First-principles data

Formula & Symmetry & Case & Method & Cell volume per atom [Å3/atom] & expt. \\
\hline
Ge2SeTe & Pmn21, orthorhombic & - & LDA & 23.6 & - \\
Na6SbBi & P-6m2, hexagonal & +0.5% uniaxial deformation along [1-100] & r²SCAN & 30.0 & - \\
WSiC2 & Cm, monoclinic & +0.5% uniaxial deformation along [100] & PET-OMAD-S (machine-learned potential) & 11.6 & - \\
Ti4ZrN5 & R-3m, rhombohedral & +1.6% equibiaxial strain in (10-10) & LAK & 10.5 & - \\
anatase TiO2 & I41/amd & - & GFN1-xTB (tight binding) & 10.2 & volume 11.36 Å³/atom (diffraction) \\
Ga2NiTa3B & Fd-3m, cubic & - & PBE & 14.4 & - \\
AsAlO3 & R3m & at 4.5 GPa & PBE & 11.2 & - \\
WZr2HfF12 & R-3m, rhombohedral & +1.5% uniaxial deformation along [1-100] & LDA & 16.4 & - \\
Mo3NbC2N2 & Pm, monoclinic & -2.4% equibiaxial strain in (010) & LDA & 9.8 & - \\
LuYGa2O6 & P4/mmm & - & PBE & 11.1 & - \\
Bi4SbO4I & C2/m, monoclinic & - & MACE-MPA-0 (machine-learned potential) & 21.2 & - \\
SmFe2Pb2 & I4/mmm & - & PBEsol & 21.7 & - \\